First-principles data

r2SCANh predicts that tetragonal SrTiO3 [I4/mcm] has a calculated bandgap of 3.07 eV. As measured, it has a band gap of 3.22 eV (perovskite, single crystal, 8 K, photoluminescence).